Simulation summary

At the GFN1-xTB (tight binding) level, 2H-niobium(IV) sulfide in #194 ((0001) in-plane biaxial strain of +2.4%, no out-of-plane cell relaxation) (remark: doubtful: it relaxed to a cell whose proportions differ from the given one's by over 8%) shows a softest optical mode frequency at q = 0 (negative if unstable) of -44.73 cm⁻¹.
At the DFT (LDA) level, ZrPb in #63 shows a mean atomic volume of 24 Å³ per atom.
At the DFT-PBEsol level, NaFeSe2 in I-4m2 (remark: not the ground state) shows a net spin moment of 0.4 μ_B/atom.
According to DFT-PBEsol, Na₃ClBr₂ in #164 has an electron band mass of 0.33 m₀.
At the SevenNet-l3i5 (machine-learned potential) level, SrAgCuSi₂ in #119 (remark: without LO-TO splitting) shows a highest Γ-point phonon frequency of 376 cm⁻¹.
At the DFT (LDA) level, ordered Mg₀.₂₅Zn₀.₇₅S in #115 (in the CdZn₃S₄ lattice) shows a calculated electronic band gap of 2.0 eV. As measured, Mg0.25Zn0.75S (alloy, P63mc) has a band gap of 3.95 eV (film, 300 K, optical transmission).
At the PET-MAD-S 1.6+D3(BJ) (machine-learned potential) level, KMg₄Sb₃ in #123 (remark: without LO-TO splitting) shows a highest Γ-point phonon frequency of 276 cm⁻¹.
According to DFT-PBEsol, InGaY2N4 in R3m (+3.6% uniaxial strain along [11-20], other dimensions held) (remark: without LO-TO splitting) has a highest Γ-point phonon frequency of 623 cm⁻¹.
According to DFT-HSE06, PtAu2 in P-3m1 has a softest optical mode frequency at q = 0 (negative if unstable) of 49.33 cm⁻¹.
According to TM, zincblende zinc monoxide (+4.5% uniaxial strain parallel to [001]) has a mean atomic volume of 12 Å³ per atom. In experiments on unstrained ZnO (P63mc), the volume is 11.90 Å³/atom (298 K, diffraction).
At the DFT-r2SCAN level, KC₂N₂Br in #12 shows a mean atomic volume of 24 Å³ per atom.
According to DFT-PBEsol, MgZr₂Rh in #99 (under 3 GPa) has an electronic DOS in a window of about ±0.2 eV centered on the Fermi energy of 0.477 states/eV per atom and an avg. Fermi velocity v_F of 4.116 10⁵ m/s.